Crystal, Space group, System, experimental value, Method, Remark, Result
MgSc2Pd3, P4/mmm, -, -, r²SCAN, doubtful, D(E) averaged from about 0.2 eV below to about 0.2 eV above E_F 0.458 states/eV per atom
Ca3InO, Pm-3m, -, -, GGA-PBEsol, -, volume 22.4 Å3/atom
ZnPb3S3Se, R3m, -, -, HSE, -, theoretical minimum vertical band gap 0.911 eV
In2Ga3N3Sb2, R3m, -, -, MACE-MPA-0 (machine-learned potential), -, formation energy from the elements -0.04 eV atom⁻¹
Pd5Ni, P4/mmm, -, -, r²SCAN, -, D(E) averaged from about 0.2 eV below to about 0.2 eV above E_F 1.124 states/eV per atom; spin polarization near the Fermi level -56.52 %; max. atomic spin moment m_s 1.099 μ_B
BaCuP, P63/mmc, -, -, HSEsol, doubtful, theoretical energy gap 0.23 eV
MgGeN2, R3m, -, -, PET-OMat-S (machine-learned potential), -, volume 12.3 Å3/atom
TiW2TaSi4, Pmm2, -, -, GGA-PBEsol, -, incompressibility 198 GPa
Ni2SnIn, P4/mmm, -, -, optB88-vdW, -, formation energy from the elements -0.03 eV atom⁻¹
wurtzite BeO, P63mc, -2% biaxial strain in the (10-10) plane, unstrained BeO (P63mc): band gap 10.5 eV, DFT-LDA, -, theoretical minimum vertical band gap 8.191 eV
TaReS3Te, P3m1, -, -, HSE06+D3(BJ), -, incompressibility 74 GPa
NaGaGeO4, I-4, -, -, r²SCAN, -, directional harmonic mean hole mass ⟨1/m_h*⟩⁻¹ 2.663 mₑ
ZrRuCoGa, F-43m, -, -, GGA-PBEsol, doubtful, direction-averaged Drude plasma frequency 1.572 eV
Mn2Fe3, Fmmm, -, -, GGA-PBEsol, -, D(E) averaged from about 0.2 eV below to about 0.2 eV above E_F 1.321 states/eV per atom; spin polarization near the Fermi level 46.85 %; max. atomic spin moment m_s 2.233 μ_B
RbLiZrF6, P312, on the lattice of RbLiTiF6, -, evGW@r2SCAN, -, theoretical minimum vertical band gap 12.59 eV
GaAlS2Se, Cm, +1% biaxial strain in the (100) plane, -, r²SCAN, -, theoretical energy gap 2.35 eV
Rb2TiCl4Br2, I4/mmm, +1.6% biaxial strain in the (001) plane, -, r2SCAN+rVV10, -, theoretical energy gap 1.95 eV
TaWRu4Pt2, I4/mmm, -, -, SevenNet-l3i5 (machine-learned potential), -, volume 15.1 Å3/atom
PTe, I4/mmm, -, -, r²SCAN, -, frequency of the lowest Γ-point optical mode (negative values denote imaginary frequencies) 19.73 cm^-1
BaZnGe, P63/mmc, +0.8% biaxial strain in the (0001) plane, -, r2SCAN+SOC, -, theoretical energy gap 0.00 eV
Ti3In, I4/mmm, -, -, GGA-PBEsol, -, volume 17.5 Å3/atom
CdZn5Se6, P-4m2, -, "CdZn5Se6 (alloy, F-43m): band gap 2.43 eV (295 K, free-exciton photoluminescence)", AM05, -, theoretical minimum vertical band gap 1.164 eV
Sc2AlN3, C2/m, -, -, GGA-PBEsol, -, formation energy from the elements -1.75 eV atom⁻¹
VAgZn2, P4/mmm, on the lattice of VAgAl2, -, GGA-PBEsol, -, bulk resistivity at room temperature 24.7 μΩ cm
MgCd2S3, Immm, -, -, GGA-PBEsol, -, theoretical minimum vertical band gap 0.643 eV
HfTaZn, Fmmm, -, -, MACE-MPA-0 (machine-learned potential), without LO-TO splitting, highest phonon wavenumber at q = 0 (without LO–TO splitting) 196 cm^-1
HfTaNbC2, Imm2, -1% biaxial strain in the (001) plane, -, optB88-vdW, -, theoretical energy gap 0.00 eV
Ca2AsF, Pmmn, -, -, r²SCAN, without LO-TO splitting, highest phonon wavenumber at q = 0 (without LO–TO splitting) 327 cm^-1
W3Ge, Pm-3n, -, -, r²SCAN, -, formation energy from the elements 0.17 eV atom⁻¹
Cs2AgIrCl6, P-3m1, -, -, PET-OMAD-S (machine-learned potential), -, polycrystalline shear modulus in the Voigt-Reuss-Hill approximation 3.83 GPa; polycrystalline Young's modulus (Hill) 10.07 GPa; elastic constant C11 23.67 GPa; elastic constant C12 6.97 GPa; elastic constant C13 1.15 GPa; elastic constant C33 18.19 GPa
Mo2IrRh, P4/mmm, "+2.4% biaxial strain in the (001) plane, other dimensions held", -, r2SCAN-L, -, D(E) averaged from about 0.2 eV below to about 0.2 eV above E_F 0.570 states/eV per atom; average electron speed at the Fermi level 6.380 10⁵ m/s; energy difference ΔE with respect to the unstrained lattice 31.66 meV per atom; mean in-plane normal stress in the tension-positive convention 14.09 GPa
Cs2SnCl3I, I4mm, -, -, r²SCAN, -, theoretical energy gap 1.78 eV